Computed values

compound  symmetry  system  functional  remark  result  experiment
AgScSe2  No. 160  under uniaxial strain of +1.5% in the [0001] direction  r2SCAN+D3(BJ)-ATM  -  direction-averaged optical dielectric constant 8.421; polarization-averaged long-wavelength refractive index 2.902  -
As3Y2Zr  No. 139  -  PET-OMAD-S (machine-learned potential)  -  G_Hill 53.81 GPa; isotropic Young's modulus in the Voigt–Reuss–Hill (VRH) scheme 135.4 GPa; C11 158.0 GPa; C12 98.04 GPa; C13 22.71 GPa; C33 236.8 GPa  -
Cu2VS4  P-42m  +0.8% biaxial strain in the (001) plane  HSE06+D3(BJ)  -  N(E) within ~0.2 eV of EF 0.583 states/eV per atom; E_strained − E_unstrained 0.779 meV per atom; mean in-plane normal stress in the tension-positive convention 0.859 GPa  -
AlBPSb  No. 160  -  DFT-PBEsol  -  volume per atom 19.3 Å³/atom  -
O4SnSr3  No. 38  -  DFT (LDA)  without LO-TO splitting  highest Γ-point phonon frequency 403 cm-1  -
SrCa3S4  P4/mmm  -  LC-ωPBE  -  theoretical direct band gap 8.387 eV  -
L12 MnPt3  Pm-3m  -  AM05  -  volume per atom 14.4 Å³/atom  volume = 14.80 Å³/atom (diffraction)
BaSi2  No. 212  +1.2% isotropic strain within the (001) plane  PBEsol+D3(BJ)-ATM+SOC  without LO-TO splitting  highest Γ-point phonon frequency 389 cm-1  BaSi2 (orthorhombic, Pnma): highest zone-centre phonon = 486 cm⁻¹ (film, Raman microscopy)
Cs2F5NbO  No. 107  -  vdW-DF-cx  -  theoretical direct band gap 4.353 eV  -
HfIrSn  No. 216  -  optB88-vdW  -  N(E) within ~0.2 eV of EF 1.360 states/eV per atom; mean Fermi speed 2.530 10⁵ m/s  -
CdCu2SSeSiTe2  No. 8  -  PET-OMAD-S (machine-learned potential)  without LO-TO splitting  highest Γ-point phonon frequency 428 cm-1  -
Cd2Hg2Se3Te  R3m  -  DFT (r2SCAN)  -  E_form -0.45 eV/atom  -
Ga4InSb5  No. 44  -  r2SCAN+D3(BJ)  -  theoretical direct band gap 0.216 eV  -
S  No. 136  -  HSE06+D3(BJ)  -  N(E) within ~0.2 eV of EF 0.326 states/eV per atom; mean Fermi speed 8.054 10⁵ m/s  -
MgLaCu2P2  P-3m1  -  HSEsol  -  lowest zone-center optical phonon frequency (negative if imaginary) 109.4 cm-1  -
BaO3Zr  No. 140  -  optPBE-vdW  -  volume per atom 15.2 Å³/atom  BaO3Zr (Pm-3m): volume = 14.73 Å³/atom (diffraction)